With optB86b-vdW, we obtain for VCl3 (vanadium trichloride) (R-3, rhombohedral) a V/N of 21.9 Å^3/atom. In experiments on VCl3 (R-3), the volume is 22.62 Å³/atom (diffraction).
With PBE+D3, we obtain for A15 Cr3Ga (Pm-3n, cubic) a total magnetic moment per atom of 0.00 Bohr magnetons per atom.
Calculations on CrC6O6 (hexacarbonylchromium(0)) (Pnma, orthorhombic) with vdW-DF3-opt2 yield a unit cell dimension a of 11.405 angstrom, a lattice constant b of 10.831 angstrom and a cell length c of 6.150 angstrom. Experimentally, it has a = 11.474, b = 10.894, c = 6.189 Å (11 K, diffraction, on the paper's own axes).
With RPA, we obtain for RhSn2 (I4/mcm, tetragonal) (at the r²SCAN equilibrium geometry) an energy of cohesion of 4.56 eV atom⁻¹.
Calculations on laurite (ruthenium(IV) sulfide) with GGA-PBE yield a unit cell dimension a of 5.649 angstrom. Experimentally, it has a = 5.6 Å (pyrite, 298 K, X-ray diffraction).
With PBE0, we obtain for ZnAs (zinc monoarsenide) (Pbca, orthorhombic) a unit cell dimension a of 5.669 angstrom, a lattice constant b of 7.296 angstrom and a cell length c of 7.593 angstrom. In the lab, ZnAs (Pbca) shows a = 5.677, b = 7.28, c = 7.559 Å (X-ray diffraction, on the paper's own axes).
Calculations on h-yttrium indate with revPBE+D3 yield a unit cell dimension a of 6.306 angstrom and a cell length c of 12.324 angstrom. Measurements on it find a = 6.273, c = 12.256 Å (powder X-ray diffraction).
With GGA-PBE, we obtain for siderite (FeCO3) (R-3c) a unit cell dimension a of 4.715 angstrom and a cell length c of 15.469 angstrom. In the lab, it shows a = 4.72, c = 15.46 Å (siderite).
Calculations on cubic barium zirconium oxide (Pm-3m, cubic) (at the r²SCAN equilibrium geometry) with G0W0@HSE06 yield a theoretical Eg^dir of 5.89 eV. Experimentally, BaZrO3 (Pm-3m) has a smallest direct gap of 4.89 eV (cubic perovskite, UV-visible transmittance).
With r²SCAN, we obtain for Co2VGa (Fm-3m) a unit cell dimension a of 5.716 angstrom. In experiments on Co2VGa (Fm-3m), a = 5.779 Å.
With optB88-vdW, we obtain for W5B21 (P63/m, hexagonal) a formation energy of -0.20 eV atom⁻¹.
With RPBE, we obtain for CuP2 (P21/c) a theoretical Eg of 0.84 eV. In the lab, it shows a band gap of 1.51 eV (optical absorption edge at room temperature).